First-principles data

compound; space group; system; experiment; theory; remark; net magnetization [μ_B/atom]
nickel tungsten oxide NiWO4; P2/c; +2% [100] uniaxial strain; -; B3LYP; not the ground state; 0.33
vanadium tin oxide V2SnO5; Cmc2_1; -; -; r2SCAN; -; 0.00
vanadium platinum sulfide VPtS4; P2/m; 6 GPa; -; PBEsol; -; 0.19
MgNiFe4O8; R3m; -2.4% biaxial strain in the (0001) plane; MgNiFe4O8 (alloy, Fd-3m): saturation moment per atom = 0.2132 μB (nanostructure, 5 K, SQUID saturation magnetization); LAK; not the ground state; 1.57
1T-VS2; -; at the lattice parameters of TiS2; -; r2SCAN+rVV10; -; 0.33
CrCoBr4; Cmmm; at 6 GPa; -; PBEsol; -; 0.17
Fe9NiSn2 intermetallic; Cmmm; -; -; PBEsol; -; 1.78
WVO4; Cmmm; -; -; r2SCAN; -; 0.37
NiO8Cl2; -; 2D slab; -; HSEsol; -; 0.18
NdLa; R-3m; -; -; PBE; -; 2.07
V2Ni2O3F9; C2; -; -; PBE+U; -; 0.31
EuFe2Ga9; P6/mmm; -; -; PBE+U; -; 0.58
strontium manganese oxide SrMnO3; P6_3/mmc; at the lattice parameters of BaMnO3; -; PBE; -; 0.60
PdRuCo8 intermetallic; P2/m; (010)-plane biaxial strain: -2%; -; rev-vdW-DF2; -; 1.23
sodium cobalt chloride NaCoCl3; Cmcm; -; -; PBE+U; -; 0.60
BaSrMgReO6; F-43m; -; -; LDA; -; 0.00
ZnCr2O4; I41/amd; -; -; PBE; -; 0.00
zinc chromium manganese oxide Zn2Cr2MnO8; P2_1/c; -; -; PBE+U; -; 0.54
chromium selenide Cr3Se4; C2/m; FM; -; PBEsol; -; 1.36
cobalt tantalum oxide CoTa2O6; P4_2/mnm; -; -; PBE+U; -; 0.33
manganese cobalt palladium germanide Mn2CoPdGe2; P-6m2; -; -; PBE; -; 1.06
yttrium manganese cobalt oxide Y2MnCoO6; P-6m2; -; -; PBEsol; not the ground state; 0.56
CrPSe4; -; sheet, on the lattice of CrPS4; -; PBE; -; 0.50
FeNiF4; Cmmm; -; -; revPBE; -; 0.40